DFT results

We ran r2SCAN+rVV10 on TaMo2ReS8 in Pmm2 and found that its theoretical band gap is 0.00 eV.
We ran PBE+D3 on K4Cl3Br in R-3m (+3% biaxial strain in the (0001) plane, other dimensions held) and found that its electron effective mass is 0.45 electron masses.
We ran GW (G0W0@PBEsol) on cubic barium stannate and found that its theoretical smallest direct gap is 2.531 eV. Experimentally, it has a smallest direct gap of 3.5 eV (cubic perovskite, approximate).
We ran DFT (PBEsol) on β-tin silicon in I4_1/amd (remark: without LO-TO splitting) and found that its highest zone-center phonon is 327 cm⁻¹. Measurements on Si (diamond cubic, Fd-3m) find a highest zone-centre phonon of 520 cm⁻¹ (single crystal, micro-Raman).
We ran DFT (PBEsol) on Mg2Zn3S5 in R3m and found that its lattice constant a is 3.863 Å, its lattice constant c is 47.58 Å, its density is 3.282 g/cm³, its mean distance to the nearest neighbour is 2.349 Å, its shortest distance from Mg to its first shell of neighbours is 2.398 Å and its longest distance from Mg to its first shell of neighbours is 2.450 Å.
When PbZrNBi in P3m1 is calculated with PET-OMAD-S (machine-learned potential), the volume is 24.1 Å³ per atom.
When ScLaO3 in R3c is calculated with DFT (PBEsol), the hole mass (harmonic mean over directions) is 1.070 m_e.
When PtCuAl4 in P4/mmm (at 6 GPa) is calculated with DFT (PBE), the change in volume is -4.993 %.
We ran DFT (PBE) on LuFe4Ge2 in Pnnm and found that its formation energy is -0.31 eV per atom.
We ran vdW-DF-cx on Cu6PtNi in P4/mmm and found that its volume is 11.8 Å³ per atom.
We ran DFT (PBEsol) on lutetium sulfide (Lu2S3) in R-3c (-1% uniaxial strain along [11-20]) and found that its lattice constant a is 6.673 Å, its lattice constant c is 18.07 Å, its density is 6.425 g/cm³, its mean distance to the nearest neighbour is 2.622 Å, its shortest distance from Lu to its first shell of neighbours is 2.621 Å and its longest distance from Lu to its first shell of neighbours is 2.702 Å. Experiment gives unstrained Lu2S3 (rhombohedral, R-3c) a density of 6.26 g/cm³ (298 K). Experiment gives unstrained Lu2S3 (ε, Al2O3 structure, R-3c) a = 6.722, c = 18.16 Å.
When Ge2SSe in Pmc2_1 (+3% biaxial strain in the (001) plane, other dimensions held) is calculated with DFT-LDA, the energy relative to the unstrained cell is 13.41 meV/atom and the mean in-plane stress, positive in tension is 3.147 GPa.
We ran DFT (PBE) on FeNi3Si2 in P-3m1 and found that its formation energy is -0.44 eV per atom.
When SiAl in Cmmm is calculated with DFT (PBEsol), the volume is 15.4 Å³ per atom.
We ran DFT (PBE) on GaScN2 in C2/m and found that its formation energy is -0.91 eV per atom.
When a 2D sheet of WNbS3Se (+0.75% uniaxial strain in its plane, at right angles to a shortest lattice vector) is calculated with GFN1-xTB (tight binding), the density of states within about 0.2 eV of the Fermi level is 0.758 states/eV per atom, the energy relative to the unstrained cell is 0.415 meV/atom and the uniaxial stress, positive in tension is 0.535 N/m.